compound  symmetry  case  experiment  functional  remark  result
Si$_{3}$C$_{2}$Sn (11$\bar{2}$0)  P3m1  5.3 Å slab  -  r²SCAN  -  density of states within about 0.2 eV of the Fermi energy 0.354 states/eV per atom
SnSi$_{4}$C$_{3}$Ge$_{2}$  P3m1  Si$_{\mathrm{Ge}}^{0}$ center (3-fold site), 30-site supercell, all Δμ = 0 relative to the elemental phases  -  optB88-vdW  doubtful: it includes the strain energy of another functional's geometry  E$_{f}$ -0.34 eV
Na$_{3}$LiNb$_{4}$O$_{12}$  R3  -  -  SevenNet-l3i5 (machine-learned potential)  -  polycrystalline shear wave velocity 2.892 km s⁻¹; Debye temperature from elastic constants 409.0 K
TaW  P2/m  -  -  GGA-PBE  -  a-axis length 2.826 Å; lattice constant b 4.584 Å; length of lattice vector c 7.909 Å; ρ$_{calc}$ 17.74 g cm⁻³; average nearest-neighbour interatomic distance 2.751 Å; conventional unit-cell parameter β 90.64 deg
cupric telluride (1 1 0)  Fm$\bar{3}$m  9.5 Å slab  -  GGA-PBE  -  density of states within about 0.2 eV of the Fermi energy 0.469 states/eV per atom
2H-molybdenum(IV) telluride  P6$_{3}$/mmc  2D form, 4-layer stack  MoTe2 (P63/mmc): optical gap = 1.07 eV (film, 2 layers, room-temperature photoluminescence)  optB88-vdW  -  theoretical bandgap 0.87 eV
Cu2Al3  P-3m1  (0001) surface, 10.1 Å film  -  GGA-PBE  -  average nearest-neighbour interatomic distance 2.507 Å; z$_{max}$ − z$_{min}$ of the slab's atomic positions 8.560 Å; minimum nearest-neighbour distance 2.484 Å
CdHg2Zn5S8  Pm  -  -  LDA  -  ρ$_{calc}$ 5.498 g cm⁻³; average nearest-neighbour interatomic distance 2.334 Å; a-axis length 6.767 Å; lattice constant b 3.853 Å; length of lattice vector c 12.70 Å; conventional unit-cell parameter β 90.10 deg
orthorhombic BaCl2  Pnma  (010) surface, 4.7 Å film  -  r²SCAN  -  theoretical smallest valence-to-conduction band gap at the same k-point 6.368 eV
Si3N4  -  (0001) film, about 7 Å thick, with P for the outermost N  -  HSE06@PBE  -  valence band maximum below the vacuum level 6.70 eV
NaCrSe$_{2}$ (11$\bar{2}$0)  R$\bar{3}$m  3.7 Å slab  -  GGA-PBEsol  -  vacuum work function 4.01 eV
AlGaSbAs  Pmm2  -  -  GGA-PBE  -  highest Γ-point phonon frequency of the simulation cell 334.5 cm⁻¹; enthalpy of mixing ΔH$_{mix}$ from the P$\bar{4}$m2 end members Al$_{2}$SbAs and Ga$_{2}$SbAs 3.739 meV per atom